Simulation summary

## Zn8Ge4Si4BiP15 (space group P1)
r²SCANh results
formation enthalpy: -0.3 eV atom⁻¹

## Zn(IO3)(OH) (space group Cc)
r²SCAN+rVV10 results
formation enthalpy: -0.9 eV atom⁻¹

## Ti2WIn (space group P4/mmm)
r2SCAN results
formation enthalpy: -0.2 eV atom⁻¹

## RuPS (space group P21/c)
r2SCAN results
formation enthalpy: -0.8 eV atom⁻¹

## CoFe14Mo (space group Cmmm)
r2SCAN results
formation enthalpy: 0.0 eV atom⁻¹

## Ti2Be3Zn (space group P63/mmc)
r2SCAN results
formation enthalpy: -0.2 eV atom⁻¹

## AuBr (space group P42/ncm)
r²SCAN+rVV10 results
formation enthalpy: -0.1 eV atom⁻¹
lab value: formation enthalpy = -14 kJ/mol (powder, 298.15 K, evaluated thermochemical table)

## Sr2Pt2Sn (space group C2/c)
r2SCAN results
formation enthalpy: -1.0 eV atom⁻¹

## Ag2HgSiSe3S (space group Pmn21)
r²SCAN+rVV10 results
formation enthalpy: -0.3 eV atom⁻¹

## Al2Ru (space group I4/mmm)
r2SCAN results
formation enthalpy: -0.8 eV atom⁻¹

## Sn4NiSr (space group Cmcm)
r2SCAN results
formation enthalpy: -0.3 eV atom⁻¹

## SnMg7Sb8F40 (space group P1)
r2SCAN results
formation enthalpy: -2.9 eV atom⁻¹

## ScInS3 (space group I41/amd)
HSE06 results
formation enthalpy: -1.4 eV atom⁻¹

## ZnTeO4 (space group P21/c)
r2SCAN results
formation enthalpy: -1.3 eV atom⁻¹

## Hf2V2C3 (space group C2/m)
r2SCAN results
formation enthalpy: -0.8 eV atom⁻¹

## Ni2SbTe (space group P-6m2)
r²SCAN+rVV10 results
formation enthalpy: -0.2 eV atom⁻¹

## ordered InAsSe0.125S3.875 (space group P1)
HSEsol results
formation enthalpy: -0.3 eV atom⁻¹

## Ni5O6 (space group C2/m)
r2SCAN results
formation enthalpy: -1.1 eV atom⁻¹

## Ba16O15S (space group Im-3m)
r²SCAN0 results
formation enthalpy: -2.7 eV atom⁻¹

## Rh6LaGe3Si (space group P-6m2)
r2SCAN results
formation enthalpy: -0.9 eV atom⁻¹

## Pt2LaLi3 (space group P6/mmm)
r2SCAN results
formation enthalpy: -0.6 eV atom⁻¹

## Sc3PdCu8 (space group P3m1)
r2SCAN results
formation enthalpy: -0.3 eV atom⁻¹

## AlNi6Ge (space group Fm-3m)
r2SCAN results
formation enthalpy: -0.3 eV atom⁻¹

## Ba2MgGe2O7 (space group P-421m)
r²SCAN+rVV10 results
formation enthalpy: -2.6 eV atom⁻¹